Simulation summary

Q: What does r²SCAN+rVV10 give for K2BaGeSe4 (I-42m)?
A: The per-atom electron population of the occupied Ge(4p) states is 2.3, the per-atom electron population of the occupied Se(4p) states is 4.9 and the mean energy of the filled selenium 4p states measured from the valence band edge is -1.39 eV.

Q: What does r²SCAN+SOC give for Ni15PtAl4 (P4/mmm)?
A: The anisotropy constant K is -3.06 MJ/m³, the E_MAE is -0.27 meV per magnetic atom and the spin magnetisation is 0.33 T.

Q: What does r²SCAN give for CsPaN2 (R-3m)?
A: The m*_DOS (electrons) is 1.6 m₀, the conduction band effective density of states Nc at 300 K is 5e+19 cm^-3, the gap to the next-higher conduction band is 1.14 eV, the hole effective mass mh* is 0.85 m₀, the valence band DOS mass is 3.0 m₀ and the effective density of states at the valence band edge at 300 K is 1.3e+20 cm^-3.

Q: What does r²SCAN give for monoclinic lanthanum(III) phosphate?
A: The ∂Eg/∂p is 55.4 meV/GPa, the theoretical band gap volume deformation potential is -6.27 eV, the theoretical change in the smallest direct energy gap per unit volumetric strain is -6.38 eV and the bulk modulus of elasticity is 113 GPa.
Measurements on it find a bulk modulus of 125 GPa (single crystal, high-pressure single-crystal X-ray diffraction).